Computed values

Ti3NbSiC2 (space group Cmcm) | DFT (PBEsol) | volume: 12.6 Å³/atom
HfSSe, sheet | r2SCAN meta-GGA | mean distance to the nearest neighbour: 2.603 Å | height between the outermost atoms: 3.209 Å | lattice constant a: 3.596 Å | mean distance from the Hf site to its 6 nearest neighbours: 2.625 Å
Al₂O₆Te (space group P-31m, #162), -1.5% isotropic strain within the (11-20) plane | DFT (PBEsol) | hole mass (harmonic mean over directions): 0.864 m_e | energy relative to the unstrained cell: 6.702 meV/atom | mean in-plane stress, positive in tension: -7.562 GPa
AlNb₂Ru₄Ti (space group R-3m, #166) | PET-OMat-S (machine-learned potential) | shear modulus (Hill average): 90.80 GPa | Young's modulus (Hill average): 238.5 GPa | elastic constant C11: 334.6 GPa | elastic constant C12: 151.5 GPa | elastic constant C13: 152.0 GPa | elastic constant C33: 335.6 GPa
BaSb3 (space group P21/c), -3.6% biaxial strain in the (001) plane | DFT (PBEsol) | energy relative to the unstrained cell: 13.49 meV/atom | mean in-plane stress, positive in tension: -1.803 GPa
Zn2AlPN4 (space group I-4) | MACE-MPA-0 (machine-learned potential) | bulk modulus: 158 GPa
Al₂Mo₂Ti (space group P4/mbm, #127), -1.2% isotropic strain within the (110) plane | r2SCAN meta-GGA | density of states within about 0.2 eV of the Fermi level: 0.323 states/eV per atom | energy relative to the unstrained cell: 5.314 meV/atom | mean in-plane stress, positive in tension: -4.667 GPa
PPd₂SnSr (space group I4mm, #107) | MS2 | density of states within about 0.2 eV of the Fermi level: 0.437 states/eV per atom
CI2Se4 (space group Pna21), at 2 GPa | r2SCAN+rVV10 | volume: 26.8 Å³/atom
As₂O₂S (space group C2, #5), +3% isotropic strain within the (001) plane | DFT-LDA | electron effective mass: 0.82 m_e
Ru4Co5 (space group I4/mmm) | GAM | density of states within about 0.2 eV of the Fermi level: 1.422 states/eV per atom | spin polarisation near the Fermi level: -29.75 % | largest spin moment on one atom: 1.904 μB
KLi₄Rb₃Te₄ (space group I4mm, #107), -1% isotropic strain within the (001) plane | DFT-LDA | hole mass (harmonic mean over directions): 0.680 m_e
S₇Sn₃TeZr (space group Pm, #6) | MS-PBEl | calculated band gap: 0.00 eV
C₁₈H₁₆N₂O₄ (space group P-1, #2), -3% isotropic strain within the (100) plane | rVV10 | volume: 9.1 Å³/atom [observed: unstrained C18H16N2O4 (P-1): volume = 9.92 Å³/atom (293 K, diffraction)]
Rb₃SeTe₃V (space group R3m, #160), with the lattice vectors of Rb₃NbSeTe₃ | TASK | hole mass (harmonic mean over directions): 1.017 m_e
Ta2WVTe8 (space group P3m1), +0.8% biaxial strain in the (0001) plane | rev-vdW-DF2 (remark: doubtful) | density of states within about 0.4 eV of the Fermi level: 0.551 states/eV per atom | energy relative to the unstrained cell: 1.181 meV/atom